Calculated properties

Compound	Symmetry	System	experiment	Method	Remark	Result
trigonal Al1 As2 Bi1 Ga2	No. 156	-	-	GAM	-	elastic stiffness c44 23.68 GPa; isotropic Poisson ratio (VRH) 0.241; vL (polycrystal) 3.885 km s⁻¹; polycrystalline shear wave velocity 2.268 km s⁻¹; θD^el 246.2 K
cubic Hg1 S4 Sn3	No. 215	-	-	PBEsol	without LO-TO splitting	highest optical phonon frequency at Γ 234 1/cm
orthorhombic C₄H₁₀N₂O₂	No. 62	biaxially strained by +0.8% in the (100) plane	unstrained C4H10N2O2 (Pnma): volume = 10.03 Å³/atom (293 K, diffraction)	SevenNet-l3i5+D3(BJ) (machine-learned potential)	-	average volume per atom 9.7 Å^3/atom
cubic As3 Mn4 Ru8 Sb1	No. 221	-1.5% uniaxial deformation along [001]	-	r2SCAN	-	calculated energy band gap 0.00 eV
rhombohedral Ga3 Ir4 Zn1	No. 166	-	-	HSE03	-	average volume per atom 13.7 Å^3/atom
CuFeBr2I2	P1	-1% biaxial strain in the (010) plane	-	PBEsol	-	electron effective mass 3.64 m₀
cubic Cl3 K1 Ni1	No. 221	-	Cl3 K1 Ni1 (P63cm): volume = 23.80 Å³/atom (diffraction)	SevenNet-l3i5 (machine-learned potential)	not the ground state	average volume per atom 23.5 Å^3/atom
AlB4N3P2	R3m	-	-	PBEsol	-	median photon energy hν for optical transitions 7.166 eV
monoclinic C₄H₅ClN₂O₄	No. 14	external pressure of 3 GPa	-	r2SCAN+D3(BJ)	doubtful: the result may have an error that comes from the set-up or the analysis	electron effective mass 3.37 m₀
Ni7Pd2	P-31m	-	-	MACE-MPA-0 (machine-learned potential)	without LO-TO splitting	highest optical phonon frequency at Γ 255 1/cm
orthorhombic Co1 Ir1 La1	No. 74	external pressure of 10 GPa	-	PBEsol	-	average volume per atom 16.1 Å^3/atom
trigonal Ag1 Li3 Lu4 S8	No. 164	-	-	PET-OMat-S (machine-learned potential)	-	lowest zone-center optical phonon frequency (negative if imaginary) 26.02 1/cm